Calculated properties

(110) cubic GaNbOs₂ surface in Fm3̄m by r²SCAN -> work function Φ 4.60 eV
rhombohedral Zr₂Y₂N₃ in R3̄m by r²SCAN -> weighted surface energy of the Wulff shape 1.23 J/m², area fraction of the dominant facet family in the Wulff shape 57 %, flatness of the equilibrium crystal shape 1, elongation of the Wulff shape 1.06, sphericity of the Wulff shape 0.85, E_form (5 nm NP) -1.444 eV per atom
trigonal Zr₆N in P3̄1m by r2SCAN+rVV10 -> rigidity modulus 57 GPa, Young modulus 147 GPa
monoclinic Zn₁₅SrSi₁₆As₁₆P₁₆ in C2 by r2SCANh -> calculated E_g (with SOC) 1.87 eV, ρ 4.08 g/cm³, energy relative to competing phases 44 meV/atom
(101̄2) hexagonal GaNi₂Sc surface in P6₃/mmc, non-spin-polarized by r²SCAN -> surface energy 1.67 J/m²
Zr4TaAl3 in I4/mcm by r2SCAN, from the Fermi surface -> mean plasma energy ħω_p 1.65 eV
Ti8CN4 in P-4m2, (001) surface by GGA-PBEsol -> surface energy 2.02 J/m²
(0001) trigonal MnHgTeO₆ surface in P312 by r2SCAN+U (remark: may be polar) -> surface energy 1.29 J/m²
UCo5 in R-3m, (10-11) surface by r²SCAN -> energy of adsorption of H₂O (r²SCAN meta-GGA) -0.80 eV, energy of adsorption of NH₃ (r²SCAN meta-GGA) -1.19 eV, r2SCAN adsorption energy difference (H₂O minus NH₃) 0.393 eV
tetragonal CuTl₂LiSe₄ in I4̄ by HSE -> calculated band gap E_g 0.69 eV
(101) orthorhombic AlPtY surface in Pnma by r²SCAN -> surface energy 1.31 J/m²
(010) orthorhombic Ga₂PdZr surface in Cmcm by r²SCAN -> work function Φ 4.56 eV
orthorhombic GaY₃O₆ in Cmc2₁ by HSE -> calculated band gap E_g 5.42 eV; vs experiment: band gap 5.49 eV (powder, UV-visible absorption)
α-MoNa₂O₄, neutral molybdenum monovacancy, in the molybdenum-rich limit by r²SCAN -> energy of formation 12.84 eV
LiIn2S3Br in Ima2 by r2SCAN+rVV10 -> calculated band gap E_g 2.38 eV
hexagonal Ir₆LaSi₄ in P6̄m2 by r²SCAN -> transport spin polarisation P_t (negative for minority spin) 0.00 %, smallest principal value of the plasma frequency tensor 2.31 eV, highest Drude plasma frequency along any direction 3.18 eV, product of bulk resistivity and electron mean free path 30.1 10⁻¹⁶ Ω m², (ρλ)_min (best transport axis) 23.8 10⁻¹⁶ Ω m², resistivity × electron MFP, worst axis 34.7 10⁻¹⁶ Ω m²
GeSiS3 in P21/c, (100) surface by the study of adsorption in HSE06+D4 (starting from r2SCAN+rVV10's structures) -> CO adsorption energy (HSE06+D4) -0.17 eV
rhombohedral Hf₈C₄N in R3̄m by r²SCAN -> bulk modulus B 168 GPa
triclinic ordered CuIn₀.₅Al₀.₅SeS in P1 by the study of doping limits (r2SCAN, against HSE06's band edges) -> E_CBM − E_pin for n-type doping 0.42 eV, p-type doping limit relative to the valence band maximum -0.17 eV
LuCu2Ga in P63/mmc by r²SCAN -> ρ 9.52 g/cm³, energy relative to competing phases 36 meV/atom, cohesion energy 4.12 eV per atom, DOS at the Fermi level 0.49 per eV per atom
orthorhombic CuNi₄Tb in Cmmm by r²SCAN -> ρ 9.43 g/cm³, energy relative to competing phases 13 meV/atom, DOS at the Fermi level 0.79 per eV per atom
Ca3Ru4Ge4 in I-43m by r²SCAN -> bulk modulus B 117 GPa
karrooite (Ti₂MgO₅), arsenic substitutional on magnesium by the study of a defect in HSE06 (with r2SCAN's lattice and size correction) -> HSE06 trap depth of the deepest defect level, relative to the nearest band edge 1.45 eV
Hg2In2S in R-3m, (10-14) surface by r2SCAN+rVV10 -> surface energy 0.55 J/m²
rhombohedral Bi₂SrSe₄ in R3̄m by r2SCAN+rVV10 -> calculated band gap E_g 0.95 eV
orthorhombic Ba₂Ge₂Te₅ in Pna2₁ by r2SCAN+rVV10 -> ρ 5.69 g/cm³, energy relative to competing phases -30 meV/atom, cohesion energy 3.82 eV per atom; vs experiment: density 5.746 g/cm³ (orthorhombic, X-ray density)
(112̄0) rhombohedral Al₄C₃ surface by r2SCAN+rVV10 -> semilocal ionization energy 4.78 eV, CBM depth below vacuum (semi-local functional) 3.10 eV
(010) orthorhombic Al₂In₃Ba₃ surface in Cmcm by r²SCAN -> r2SCAN molecular adsorption energy of CH₄ -0.11 eV
cubic ordered Cu₃Ta₀.₂₅Nb₀.₇₅Te₄ in I4̄3m by HSEsol -> calculated E_g (with SOC) 1.45 eV, ρ 6.56 g/cm³, energy relative to competing phases 0 meV/atom
Sr2Cu3O5 in Cmmm, element: Cu by PBEsol+U+V -> mean Hubbard parameter U from linear-response calculations 9.73 eV, mean linear-response V (metal–ligand) 1.20 eV, d character of the VBM (PBEsol+U+V) 7 %
rutile SnO2 in P42/mnm, start: r²SCAN by GW (G0W0 from r2SCAN) -> calculated band gap E_g 3.48 eV; vs experiment: band gap 3.7 eV (n-type)
tetragonal SnIn₂Sc in P4/mmm by r²SCAN -> mean atomic volume 23.2 Å³ per atom